DFT results

formula, symmetry, case, method, computed smallest direct gap [eV], observed
rhombohedral BiNbC2, R3m, "2D sheet, 1L nanosheet", HSE06@PBE, 2.350, -
ZnTe(110) surface, -, 6.4-Å-thick slab, r2SCAN+D3(BJ), 2.327, "bulk ZnTe (cubic, F-43m): band gap = 2.25 eV (300 K)"
orthorhombic GaCl2(001) surface, Pnna, 14.2-Å-thick slab, HSE06@PBE, 4.737, -
monoclinic Sc2AlN3(001) surface, C2/m, 17.7-Å-thick slab, GGA-PBE, 0.891, -
Ga2TeSe, P-3m1, "sheet, 2 layers", HSE06@PBE, 1.735, "GaTe0.5Se0.5 (alloy, monoclinic, C2/m): band gap = 1.8 eV (nanostructure, photoluminescence)"
cubic Mg3P2(111) surface, Pn-3m, 13.9-Å-thick slab, r²SCAN, 1.677, bulk Mg3P2 (Ia-3): band gap = 1.6 eV (approximate value)
hexagonal La2O2S, -, -, LDA, 3.234, -
hexagonal SiC, P-6m2, -, HSE06@PBE, 2.806, "SiC (3C, F-43m): smallest direct gap = 5.8 eV (X5v-X1c critical point transition, assigned with band calculation, reflectivity)"
orthorhombic ordered Mg0.5Zn0.5O(100) surface, Pmn2_1, 9.8-Å-thick slab, HSE06@PBE, 3.910, "Mg0.5Zn0.5O (alloy, P63mc): band gap = 4.5 eV (film)"
rhombohedral MgPbSSe, R3m, -, HSE, 1.728, -
trigonal Al3P2As(11-20) surface, P3m1, 5.9-Å-thick slab, HSE06@PBE, 1.117, -
cubic CsRbPtCl6(110) surface, F-43m, 11.0-Å-thick slab, HSE06@PBE, 3.321, -
monoclinic MgV2O6(010) surface, C2/m, 3.5-Å-thick slab, LAK, 2.831, -
GeSiO4, C2221, "(110) surface, 10.0 Å film", GGA-PBEsol, 3.704, -
trigonal MgZn2S3, P3m1, -, HSE, 3.611, -
rhombohedral WSSe, R3m, -, vdW-DF-cx, 1.800, "WSSe (alloy, P63/mmc): optical gap = 1.77 eV (1 layer, micro-photoluminescence peak)"